Computed values

Task: estimate the PBE+D3(BJ) result for WMoSe2Te2 (space group P3m1) (-1.6% uniaxial strain along [1-100]) (remark: without LO-TO splitting).
Answer: top zone-centre optical mode 322 cm^-1

Q: What does PBEsol give for LaRhSi₃ (space group I4mm) (lattice fixed to that of LaRhGe₃)?
A: The ρλ figure of merit for c-axis transport is 19.30 10⁻¹⁶ Ω m².

Task: estimate the PBE result for WTiO₄ (space group Cmmm).
Answer: density of electronic states g(E) within roughly 0.2 eV on either side of the Fermi level 0.626 states/eV per atom, shear modulus (VRH average) 106.3 GPa and modulus of elasticity (Hill average) 277.7 GPa

Q: What does PW91 give for rhombohedral Bi (+3% strain along the [1-100] axis, no transverse cell relaxation) (remark: doubtful)?
A: The density of electronic states g(E) within roughly 0.2 eV on either side of the Fermi level is 0.087 states/eV per atom.

Q: What does PBEsol give for Sn₂HfZrO₆ (space group P4/mmm) (remark: doubtful)?
A: The mh* (harmonic average over directions) is 0.373 m_0.

Q: What does LDA give for GeSi₂ (space group I-4m2) ((001)-plane biaxial strain: -1%)?
A: The lowest zone-centre optic mode frequency (negative when imaginary) is 92.96 cm^-1.

Q: What does PBE+D3(BJ) give for AlB3N2P2 (space group P3m1) (at 1.5 GPa)?
A: The lattice constant a is 2.694 Å, the unit-cell parameter c is 12.19 Å, the density is 3.238 g/cm3, the ⟨dNN⟩ is 1.729 Å, the shortest B–neighbor distance in the first coordination shell is 1.544 Å and the distance from boron to the furthest atom in its first coordination sphere is 1.636 Å.

Task: estimate the rev-vdW-DF2 result for Pb₅C₄Ge (space group R3m).
Answer: volume per atom 21.4 Å³/atom

Task: estimate the rev-vdW-DF2 result for CdPb₂CuO₄ (space group P4mm) (1 GPa) (remark: doubtful).
Answer: density of electronic states g(E) within roughly 0.2 eV on either side of the Fermi level 0.206 states/eV per atom

Task: estimate the rev-vdW-DF2 result for Pb₄SSe₃ (space group Pmm2) (remark: doubtful).
Answer: lattice constant a 4.306 Å

Task: estimate the r2SCAN result for MgMnW2O8 (space group C2/m).
Answer: highest spin magnetic moment among all atomic sites 4.530 μ_B

Q: What does PBEsol give for SrCu₂N₂ (space group P2/m) ((010)-plane biaxial strain: +0.75%)?
A: The volume per atom is 13.8 Å³/atom.

Q: What does PBEsol give for NbRuCuAl (space group Pmmm) ((001)-plane biaxial strain: +0.8%) (remark: doubtful)?
A: The mean in-plane stress (negative in compression) is 3.295 GPa.

In experiments on InP (zincblende, F-43m), the highest zone-centre phonon is 308.2 cm⁻¹ (4.2 K, quoted from earlier work).
Task: estimate the GFN1-xTB (tight binding) result for wurtzite InP (space group P6₃mc) (remark: without LO-TO splitting).
Answer: top zone-centre optical mode 336 cm^-1

Task: estimate the PBE result for HfSi2O6 (space group C222) (remark: doubtful).
Answer: mh* (harmonic average over directions) 1.990 m_0

Q: What does SevenNet-0 (machine-learned potential) give for Al6AsSb5 (space group P3m1)?
A: The shear modulus (VRH average) is 19.06 GPa, the modulus of elasticity (Hill average) is 50.91 GPa, the elastic stiffness constant C11 is 78.18 GPa, the elastic stiffness constant C12 is 38.26 GPa, the elastic stiffness constant C13 is 36.77 GPa and the elastic stiffness constant C33 is 84.55 GPa.